Simulation summary

| compound | symmetry | expt. | theory | result |
|---|---|---|---|---|
| SrYbI2F2 | P4mm | - | r²SCAN+rVV10 | E_hull 12 meV/atom; cohesive energy (E_coh) 4.53 eV per atom; mass density 6.08 g/cm^3; E_form (SOC) -3.017 eV per atom |
| cinnabar (HgS) | - | refractive index = 2.85 (red, hexagonal, at 589 nm, lower of two listed values), electronic permittivity = 6.9 (in the basal plane, optical measurement below the gap), size of the birefringence = 0.35 (cinnabar, at 589 nm, uniaxial positive) | r²SCAN+rVV10 shifted to the HSE06 gap | long-wavelength refractive index 2.74; high-frequency relative permittivity 7.50; index of refraction at 589 nm 2.98; birefringence in the long-wavelength limit 0.204; Δn(589 nm) 0.273; absorption threshold for vertical transitions at α = 1 μm⁻¹ 2.57 eV |